Simulation summary

Formula; Symmetry; Case; Method; Remark; Result; measured
orthorhombic Al5Sb3Te3; Pmm2; under biaxial strain of +0.5% in the (001) plane; DFT-r2SCAN; -; computed lowest direct band-gap energy E_dir 1.240 eV; -
Ti7Co; Im-3m; -; DFT-r2SCAN; -; volume per atom 15.9 Å^3/atom; -
rhombohedral SrMg2Au2Pb2; R-3m; -; PET-MAD-S 1.6 (machine-learned potential); -; lowest Γ-point phonon frequency excluding acoustic modes (imaginary reported as negative) 28.19 cm-1; -
hexagonal NaInAsH; P63mc; -; PET-MAD-S 1.6 (machine-learned potential); -; ΔE_f -0.37 eV/atom; -
tetragonal YCd2Al2; I4/mmm; -; r2SCAN+SOC; -; volume per atom 21.5 Å^3/atom; -
orthorhombic Hf3ZrC3N; Amm2; -; LAK; doubtful: it includes the strain energy of another functional's geometry; ΔE_f -1.30 eV/atom; -
montroydite (mercuric oxide); Pnma; -; HSE06+D3(BJ); -; computed band gap 2.15 eV; band gap = 2.2 eV
PbZrO3; Amm2; -; DFT-HSE06; -; computed lowest direct band-gap energy E_dir 3.986 eV; -
In3GaAl2As5P; Cm; -; DFT-r2SCAN; -; ΔE_f -0.48 eV/atom; -
Ba3Te2O9; R-3m; -; DFT-HSE06; -; volume per atom 14.4 Å^3/atom; Ba3Te2O9 (P63/mmc): volume = 15.19 Å³/atom (diffraction)
B2 TiRu; -; +1.5% strain along the [111] axis, no transverse cell relaxation; DFT-HSE06; -; computed band gap 0.00 eV; unstrained TiRu (B2, Pm-3m): band gap = 0 eV (a metal, no gap)
Ga3Al3Sb2PAs3; Cm; +3% uniaxial strain along [100]; evGW0@PBEsol; -; computed lowest direct band-gap energy E_dir 1.597 eV; -
trigonal Cs2CuNiCl6; P-3m1; -; DFT-PBEsol; doubtful: the cell isn't fully relaxed; "density of states within about 0.2 eV of the Fermi energy 0.628 states/eV per atom; near-E_F spin polarization -60.74 %; maximum atom-resolved spin moment 1.464 μB"; -
orthorhombic ZrSnTe4; Cmc21; uniaxial [010] strain of +2.25%; r2SCAN+D3(BJ); -; "E_strained − E_unstrained 1.047 meV/atom; uniaxial stress (+ tensile, − compressive) 0.473 GPa"; -
orthorhombic HfTiAu8Zn6; Cmmm; uniaxial [100] strain of -1.2%; DFT-r2SCAN; -; "unit cell dimension a 6.704 Å; b 13.40 Å; length of lattice vector c 5.799 Å; crystallographic density D_x 13.99 g/cm^3; mean nearest-neighbor separation 2.737 Å; shortest Au nearest-neighbour distance 2.709 Å"; -
NbWMo; Cmme; at 16 GPa; MACE-MPA-0 (machine-learned potential); -; enthalpy relative to the C2/m phase -3.05 meV/atom; -
tetragonal fluorine; I4/m; external pressure of 2 GPa; DSH; -; computed lowest direct band-gap energy E_dir 12.77 eV; -
rhombohedral BaNiCu2; R3m; -; DFT (LDA); -; "density of states within about 0.2 eV of the Fermi energy 0.571 states/eV per atom; mean Fermi speed 4.805 10⁵ m/s"; -
trigonal LiCrTe2; P-3m1; -; PBEsol+SOC; -; net magnetization 0.75 μB/atom; -
FeCu3C6N6; P-31m; -1.5% biaxial strain in the (11-20) plane, other dimensions held; DFT-PBEsol; -; net magnetization 0.06 μB/atom; -
dolomite (CaMgC2O6); -; uniaxial [11-20] strain of -0.8%; rev-vdW-DF2; -; computed band gap 5.00 eV; -
hexagonal ScAuAl; P-62c; under biaxial strain of -1.6% in the (10-10) plane; DFT-HSE06; -; computed band gap 0.00 eV; -
orthorhombic CsAuS; Cmcm; -; N12; -; volume per atom 34.4 Å^3/atom; -
MgIn3; Pm-3m; -; DFT-PBEsol; -; bulk elastic modulus 45 GPa; -